Calculated properties

According to GLLB-SC, monoclinic VNbTa2O10 (Pm) (at 4.5 GPa) has a calculated smallest valence-to-conduction band gap at the same k-point of 3.082 eV. According to GW (G0W0@PBEsol), tetragonal ordered Zr0.5Ti0.5O2 (I-4m2) (-1% biaxial strain in the (001) plane) has a calculated smallest valence-to-conduction band gap at the same k-point of 4.449 eV. When unstrained Zr0.5Ti0.5O2 (alloy, Pbcn) is measured, the band gap is 3.65 eV (diffuse reflectance at room temperature). At the vdW-DF-cx level, tetragonal AuAgF4 (I4/mcm) shows a calculated smallest valence-to-conduction band gap at the same k-point of 0.690 eV. At the optB88-vdW level, BaSrTi2O6 (I4mm) (+2% biaxial strain in the (100) plane) shows a calculated smallest valence-to-conduction band gap at the same k-point of 1.787 eV. Experiment gives BaSrTi2O6 (alloy, Pm-3m) a smallest direct gap of 3.96 eV (film, optical transmittance). At the r²SCAN level, ilmenite-type NbLiO3 shows a calculated smallest valence-to-conduction band gap at the same k-point of 4.402 eV. When NbLiO3 (R3c) is measured, the smallest direct gap is 3.9 eV (single crystal, 298 K, direct transition). At the HSE06@PBE level, rhombohedral NbNaO3 (R3m) (+2.4% biaxial strain in the (11-20) plane) shows a calculated smallest valence-to-conduction band gap at the same k-point of 5.150 eV. In experiments on unstrained NbNaO3 (Pbcm), the smallest direct gap is 4.45 eV (295 K, spectroscopic ellipsometry). At the HSE06@PBE level, w-BN (P63mc) (+1% biaxial strain in the (11-20) plane) shows a calculated smallest valence-to-conduction band gap at the same k-point of 9.863 eV. When BN (hexagonal (layered), P63/mmc) is measured, the smallest direct gap is 6.42 eV (film, 300 K, photocurrent excitation spectroscopy). According to LDA, tetragonal AlSc2N3 (I4/mmm) (+1.2% biaxial strain in the (110) plane) (remark: doubtful: the gap is so narrow that the bands may be crossed or inverted) has a calculated smallest valence-to-conduction band gap at the same k-point of 0.189 eV. At the GGA-PBE level, a free-standing 2D crystal of CdSnSe2 shows a calculated smallest valence-to-conduction band gap at the same k-point of 1.763 eV. According to HSE, hexagonal SnY2CaS6 (P-6m2) has a calculated smallest valence-to-conduction band gap at the same k-point of 0.589 eV. At the PBE0 level, tetragonal TiSrO3 (I4/mcm) (-1% biaxial strain in the (001) plane) shows a calculated smallest valence-to-conduction band gap at the same k-point of 4.150 eV. Measurements on unstrained TiSrO3 (perovskite, I4/mcm) find a band gap of 3.26 eV (single crystal, 3 K, optical absorption). According to r2SCAN+rVV10, tetragonal ordered BaTi0.5Zr0.5O3 (P4/mmm) has a calculated smallest valence-to-conduction band gap at the same k-point of 2.748 eV. At the LDA level, monoclinic ordered In0.75Ga0.25Te0.375Se0.625 (Pm) (-2% biaxial strain in the (001) plane) shows a calculated smallest valence-to-conduction band gap at the same k-point of 0.198 eV. At the GGA-PBEsol level, orthorhombic ordered Ga0.5Al0.5P0.5Sb0.5 (Pmm2) (-2% biaxial strain in the (010) plane) shows a calculated smallest valence-to-conduction band gap at the same k-point of 0.300 eV. According to HSE06@PBE, Al2SeS (P-6m2) (on the lattice of Ga2SeS) has a calculated smallest valence-to-conduction band gap at the same k-point of 2.876 eV. At the WC+SOC level, antifluorite Mg2Ge (remark: doubtful: the gap is so narrow that the bands may be crossed or inverted) shows a calculated smallest valence-to-conduction band gap at the same k-point of 0.992 eV. In experiments on it, the smallest direct gap is 1.6 eV (fluorite, Γ15 to Γ1 transition, from optical spectra). At the WC level, a sheet of MoO3 (-2% biaxial strain in its plane) shows a calculated smallest valence-to-conduction band gap at the same k-point of 1.964 eV. According to r2SCAN+D4, monoclinic GaIn2PAs2 (Cm) (+2% biaxial strain in the (001) plane, other dimensions held) has a calculated smallest valence-to-conduction band gap at the same k-point of 0.395 eV. At the HSE06@PBE level, zinc-blende ZnS (F-43m) shows a calculated smallest valence-to-conduction band gap at the same k-point of 3.311 eV. When it is measured, the band gap is 3.8 eV (zincblende, direct). At the r2SCAN+D4 level, cubic perovskite AlLaO3 (-1.5% uniaxial strain along [110]) shows a calculated smallest valence-to-conduction band gap at the same k-point of 3.995 eV. In experiments on unstrained AlLaO3 (perovskite, R-3c), the band gap is 5.6 eV. According to PBE+D3(BJ), hexagonal ordered In0.5Ga0.5Se (P-6m2) has a calculated smallest valence-to-conduction band gap at the same k-point of 0.469 eV. According to HSE06@PBE, MgZnO2 (P3m1) (+3.6% biaxial strain in the (0001) plane, other dimensions held) has a calculated smallest valence-to-conduction band gap at the same k-point of 3.229 eV. In experiments on MgZnO2 (alloy, P63mc), the band gap is 4.5 eV (film). According to r²SCAN, tetragonal NbGaSr2N4 (P4mm) has a calculated smallest valence-to-conduction band gap at the same k-point of 0.868 eV. At the vdW-DF level, β-AgI (P63mc) (started as wurtzite) shows a calculated smallest valence-to-conduction band gap at the same k-point of 1.559 eV. Measurements on AgI (P63mc) find a band gap of 2.8 eV. At the vdW-DF-cx level, rhombohedral ordered Cd0.5Hg0.5S0.5Se0.5 (R3m) (-4.5% biaxial strain in the (0001) plane, other dimensions held) (remark: doubtful: the gap is so narrow that the bands may be crossed or inverted) shows a calculated smallest valence-to-conduction band gap at the same k-point of 0.110 eV. According to GW (G0W0@PBE), AsGa3N4 (P3m1) has a calculated smallest valence-to-conduction band gap at the same k-point of 0.980 eV. At the r²SCAN level, tetragonal NbP (I41md) (-3% biaxial strain in the (110) plane) (remark: doubtful: the gap is so narrow that the bands may be crossed or inverted) shows a calculated smallest valence-to-conduction band gap at the same k-point of 0.031 eV. At the PBE0@PBE level, cubic ZrO2 (Fm-3m) shows a calculated smallest valence-to-conduction band gap at the same k-point of 6.442 eV. Experiment gives ZrO2 (monoclinic, P21/c) a smallest direct gap of 5.3 eV (electron energy loss spectroscopy). According to HSEsol, rhombohedral HgPb3S4 (R-3m) has a calculated smallest valence-to-conduction band gap at the same k-point of 0.943 eV. At the r2SCAN0 level, orthorhombic MgNa2GeO4 (Pmm2) shows a calculated smallest valence-to-conduction band gap at the same k-point of 2.883 eV. According to HSE06@PBE, rhombohedral ordered LiTa0.5Nb0.5O3 (R-3) has a calculated smallest valence-to-conduction band gap at the same k-point of 4.845 eV. According to GGA-PBEsol, tetragonal ordered Sn0.25Si0.75 (P-4m2) (+2.4% shear strain between [001] and [100]) (remark: doubtful: the gap is so narrow that the bands may be crossed or inverted) has a calculated smallest valence-to-conduction band gap at the same k-point of 0.405 eV.